AuTl2 (I4/mcm): theory against experiment

Volume: measured: 24.60 Å³/atom (diffraction) | calculated: DFT-PBEsol 24.27 Å³/atom; PET-OMAD-S (machine-learned potential) 24.28 Å³/atom; DFT-r2SCAN 25.59 Å³/atom; DFT-PBE 26.49 Å³/atom; SevenNet-0 (machine-learned potential) 26.83 Å³/atom
Lattice constant c: measured: 5.6 Å (diffraction) | calculated: DFT-r2SCAN 5.697 Å; DFT-PBE 5.725 Å; DFT-PBEsol 5.631 Å
Superconducting temperature: measured: 4.2 K (C16) | calculated: isotropic Eliashberg theory in r2SCAN 2.7 K; isotropic Eliashberg theory in PBEsol 2.1 K; anisotropic Eliashberg theory in PBEsol 2.1 K; anisotropic Eliashberg theory in r2SCAN 2.7 K